Calculated properties

Q: What does DFT (LDA) give for rhombohedral C1 Hf3 N2 Zr1 (R3m) (uniaxial ε_[11-20] = +4.5%, ε⊥ = 0)?
A: The calculated bandgap is 0.00 eV.

Q: What does DFT-PBEsol give for cubic Mn1 Pt12 Ti3 (Im-3m) (at the lattice parameters of MnCr3Pt12)?
A: The stiffness matrix element C44 is 163.7 GPa, the largest on-site spin moment is 3.999 μ_B, the isotropic Poisson ratio (VRH) is 0.307, the polycrystalline P-wave velocity is 5.034 km s⁻¹, the S-wave velocity of the polycrystalline material is 2.654 km s⁻¹ and the Debye temperature ΘD from the average sound velocity is 362.9 K.

Experiment gives MnSn2 (I4/mcm) an ordered moment of 2.33 μB (for Mn, neutron diffraction).
Task: estimate the PBEsol+SOC result for MnSn2 (P4/mmm) (remark: not the ground state).
Answer: density of electronic states g(E) within roughly 0.2 eV on either side of the Fermi level 0.701 states/eV per atom, largest on-site spin moment 2.919 μ_B and maximum absolute local orbital moment 0.043 μ_B

Q: What does DFT-HSE06 give for trigonal H1 K1 Na1 P1 (P3m1) (uniaxially strained by -1.5% along [11-20])?
A: The a-axis lattice constant is 4.979 Å, the unit-cell parameter c is 4.342 Å, the density is 1.694 g/cm^3, the nearest-neighbor distance averaged over all atoms is 2.169 Å, the d_min(Na–first shell) is 2.853 Å and the longest Na–X distance (X = first-shell neighbor) is 2.874 Å.

Q: What does DFT-HSE06 give for trigonal Co2 La6 Pd1 (P-31m)?
A: The calculated bandgap is 0.00 eV.

Task: estimate the r²SCAN+D3(BJ) result for monoclinic Br2 I2 Sn1 (C2/c) (external pressure of 2 GPa).
Answer: electron effective mass 1.36 m₀

Q: What does DFT-r2SCAN give for monoclinic Al6 As6 Ga1 N1 (Cm)?
A: The electron effective mass is 0.18 m₀.

Task: estimate the DFT-PBEsol result for tetragonal Hf1 In1 Pd2 (P4/mmm) ((001)-plane biaxial strain: +1.6%, cell clamped out of plane).
Answer: lowest zone-center optical phonon frequency (negative if imaginary) 78.25 cm⁻¹

Q: What does DFT-PBEsol give for tetragonal Ga1 Mg1 Pt1 (I4mm)?
A: The density of electronic states g(E) within roughly 0.2 eV on either side of the Fermi level is 0.272 states/eV per atom and the Fermi velocity averaged over the Fermi surface is 8.410 10⁵ m/s.

Task: estimate the DFT-PBEsol result for Sc6RuSe2 (P-62m) (at 3 GPa).
Answer: V/N 18.7 Å³/atom

Q: What does LAK give for orthorhombic Ga1 In1 S1 Te1 (Ima2) (external pressure of 4.5 GPa)?
A: The electron effective mass is 0.55 m₀.

Q: What does DFT-PBEsol give for orthorhombic Cs2UO4 (cesium uranate) (Cmmm)?
A: The orientationally averaged effective hole mass (harmonic average) is 2.340 m₀, the GH is 19.91 GPa, the aggregate Young's modulus Y (VRH) is 50.77 GPa, the isotropic Poisson ratio (VRH) is 0.275 and the polycrystalline P-wave velocity is 3.530 km s⁻¹.

Q: What does DFT-HSE06 give for monoclinic Cl2 H1 K1 (P2_1/m)?
A: The calculated bandgap is 6.81 eV.

Q: What does DFT-PBEsol give for rhombohedral Ag2 Cl6 Na1 Sc1 (R3) (external pressure of 6 GPa) (remark: doubtful)?
A: The electron effective mass is 2.39 m₀.

Q: What does r²SCAN+rVV10 give for tetragonal Ir1 O4 W1 (I4_1md) (uniaxially strained by +1.6% along [100])?
A: The calculated bandgap is 0.00 eV.

Task: estimate the DFT-r2SCAN result for trigonal Al3 Ga3 N2 P4 (P3m1).
Answer: calculated minimum direct band gap 0.317 eV

Task: estimate the rVV10 result for monoclinic C8H18N2Te4 (C2/m).
Answer: E_form 0.01 eV/atom

Q: What does DFT-r2SCAN give for cubic CmPt2 (Fd-3m) (external pressure of 3 GPa)?
A: The V/N is 18.7 Å³/atom.

Task: estimate the DFT-PBEsol result for rhombohedral La6 O12 U1 (R-3) (+1% equibiaxial strain in (0001)).
Answer: elastic strain energy 2.446 meV per atom and average of the two in-plane principal stresses (tension taken as positive) 2.367 GPa

Task: estimate the mBEEF result for monoclinic Ag2 Au1 Te2 (C2/m) ((010)-plane biaxial strain: +2.4%, cell clamped out of plane).
Answer: reflectance (589 nm) 48.06 %, 589 nm refractive index 3.032, imaginary refractive index (589 nm) 2.663, 193 nm refractive index 1.260 and imaginary refractive index (193 nm) 1.706

Task: estimate the PET-OMat-S (machine-learned potential) result for monoclinic Al8 Ir1 Ni1 Pt4 (P2/m).
Answer: lowest zone-center optical phonon frequency (negative if imaginary) 75.70 cm⁻¹

Task: estimate the BEEF-vdW result for trigonal In8 P3 Sb5 (P3m1).
Answer: V/N 33.3 Å³/atom

Task: estimate the DFT-PBEsol result for rhombohedral Al4 Ni2 Pt1 W1 (R3m).
Answer: E_form -0.45 eV/atom

Q: What does DFT-PBEsol give for Cs4Na4Tl4BiSb3 (R3m)?
A: The a-axis lattice constant is 10.38 Å, the unit-cell parameter c is 19.63 Å, the density is 5.482 g/cm^3 and the nearest-neighbor distance averaged over all atoms is 3.262 Å.

As measured, Cu2SiS3 (Cc) at ambient pressure has a band gap of 2.56 eV (powder).
Q: What does DFT-PBEsol give for monoclinic Cu2SiS3 (external pressure of 2.5 GPa)?
A: The calculated bandgap is 1.33 eV.

In experiments on ZnSiP2 (chalcopyrite, I-42d), the band gap is 2.1 eV.
Task: estimate the DFT-HSE06 result for ZnSiP2 (Pna21).
Answer: calculated bandgap 2.27 eV

Q: What does vdW-DF give for HfSn2SSe5 (P3m1) (+0.75% uniaxial strain along [1-100])?
A: The calculated minimum direct band gap is 1.133 eV.

Q: What does DFT-PBEsol give for orthorhombic Pt3 Sc2 Zn3 Zr1 (Amm2)?
A: The density of electronic states g(E) within roughly 0.2 eV on either side of the Fermi level is 0.736 states/eV per atom.

Task: estimate the PET-OMat-S (machine-learned potential) result for tetragonal Pb4 Se2 Sn1 Te3 (I4mm) (remark: without LO-TO splitting).
Answer: highest-frequency Γ mode without LO–TO splitting 131 cm⁻¹

Task: estimate the DFT-HSE06 result for tetragonal Fe7 Pt1 (I4/mmm).
Answer: density of electronic states g(E) within roughly 0.2 eV on either side of the Fermi level 0.253 states/eV per atom, near-EF spin polarization -5.95 % and largest on-site spin moment 3.350 μ_B

Task: estimate the DFT-PBEsol result for cubic C1 Pb1 Tm3 (Pm-3m).
Answer: a-axis lattice constant 4.822 Å, density 10.75 g/cm^3 and nearest-neighbor distance averaged over all atoms 2.611 Å

Task: estimate the DFT-PBEsol result for tetragonal Co1 Ni4 Ru3 (P4/mmm).
Answer: E_form 0.15 eV/atom